| Crystal | Symmetry | Case | Method | Calculated minimum direct energy gap [eV] | observed |
|---|---|---|---|---|---|
| cubic antiperovskite K3BrO | - | cell parameters taken from K3AuO | GW (G0W0 from PBE) | 2.015 | - |
| barium carbonate (BaCO3) | R3m, rhombohedral | - | PBE | 4.582 | - |
| 2H-aluminium nitride | - | +2% (0001) biaxial strain, out-of-plane dimension fixed | WC | 3.677 | unstrained AlN (wurtzite, P63mc): band gap 6.2 eV (300 K, direct) |
| lead difluoride (PbF2) | Fm-3m, cubic | under 5 GPa | PBE | 4.415 | PbF2 (Fm-3m) at ambient pressure: band gap 5.84 eV (298 K, reflectance) |
| cubic barium difluoride | - | (111) in-plane biaxial strain of -1% | B3LYP | 9.259 | unstrained BaF2 (fluorite, Fm-3m): smallest direct gap 11.0 eV (single crystal, Γ15-Γ1 interband transition, above exciton peak, reflection spectra) |
| halite (table salt) | - | - | GW (G0W0 from PBE) | 8.117 | band gap 9.1 eV |
| LiZnPS4 | I-4 | - | r²SCAN+D4 | 3.457 | - |
| zincblende zinc(II) selenide | F-43m, cubic | uniaxially strained by -1.6% along [001] | HSE06 | 2.483 | unstrained ZnSe (F-43m): band gap 2.7 eV (bulk) |
| c-boron nitride | - | (110) in-plane biaxial strain of -2% | WC | 8.645 | BN (hexagonal (h-BN), P63/mmc): smallest direct gap 6.4 eV (film, 300 K, photocurrent spectroscopy) |
| ZnO | F-43m | - | r2SCAN | 1.130 | band gap 3.27 eV (zinc blende) |
| SiO2 | I41/amd | - | GW (G0W0 from PBE) | 9.951 | SiO2 (P42/mnm): optical gap 8.75 eV (single crystal, 290 K, optical absorption threshold) |
| CuAu-ordered GaAlAs2 | P-4m2 | - | LDA | 1.028 | - |
| InScYN3 | P3m1, trigonal | - | GW (G0W0 from PBE) | 2.874 | - |
| zincblende beryllium selenide | F-43m, cubic | - | GW (G0W0 from PBE) | 5.787 | smallest direct gap 5.5 eV (zincblende, direct gap at zone centre) |
| B1 magnesia | - | +2.4% (001) biaxial strain, out-of-plane dimension fixed | HSE06@PBE | 5.953 | unstrained MgO (Fm-3m): band gap 7.8 eV |
| GaBNP | P3m1 | +3% biaxial strain in the (0001) plane | r2SCAN | 0.576 | - |